Calculated properties

In4 N2 P1 Sb1 (Cm), biaxial ε_∥ = +1%, (001) plane; PET-OMat-S (machine-learned potential); energy relative to the unstrained cell: 1.150 meV/atom; mean in-plane stress, positive in tension: 0.798 GPa
Co2NiPt2CuAl6 (Pmm2), +1.6% uniaxial strain along [001]; MACE-MPA-0 (machine-learned potential); volume: 13.0 Å³ per atom
gallium mononitride (P63/mmc); DFT-PBE (remark: without LO-TO splitting); highest zone-center phonon frequency: 641 cm⁻¹ [measured: GaN (F-43m): highest zone-centre phonon = 552 cm⁻¹]
ordered AlAs0.75Sb0.25 (Amm2); DFT-PBEsol (remark: doubtful); volume: 24.5 Å³ per atom
Al3 As1 Sb2 (P3m1); PW91 (remark: doubtful: it includes the strain energy of another functional's geometry); formation energy: -0.29 eV per atom
ordered Sn0.25Si0.25Ge0.5 (P3m1); PBE+SOC; density of states within about 0.2 eV of the Fermi level: 0.087 states/eV per atom
γ-molybdenum monocarbide, uniaxially strained by +1% along [0001]; MACE-MPA-0 (machine-learned potential); volume: 10.3 Å³ per atom
rock-salt sodium hydride, uniaxially strained by +1.2% along [001]; DFT-PBEsol; volume: 13.9 Å³ per atom [measured: unstrained NaH (Fm-3m): volume = 14.53 Å³/atom (diffraction)]
wurtzite zinc monoselenide, biaxial ε_∥ = +0.75%, (0001) plane; DFT-PBEsol (remark: doubtful); mean electronic relative permittivity: 7.266; long-wavelength refractive index (mean over directions): 2.696 [measured: unstrained ZnSe (F-43m): refractive index = 2.43 (IR window material); unstrained ZnSe (cubic, F-43m): electronic permittivity = 5.9]
Cr1 Mo3 N4 (P-6m2), biaxial ε_∥ = -1.6%, (0001) plane; DFT-PBEsol; volume: 9.1 Å³ per atom
Nb1 O6 Sc1 Sr2 (Pmm2), lattice parameters set to Ba2ScNbO6 values; DFT-PBEsol; lowest optical phonon at the zone centre (negative if imaginary): -153.0 cm⁻¹; mean electronic relative permittivity: 4.897; long-wavelength refractive index (mean over directions): 2.213
Ca1 Ce1 O7 Zr2 (Imma); DFT-PBE; formation energy: -3.36 eV per atom